C4H8AgFN8 (P-1): theory against experiment

### Volume
| source | value | notes |
|---|---|---|
| expt. | 10.10 Å³/atom | diffraction |
| r2SCAN+rVV10 | 9.72 Å³/atom | calculated |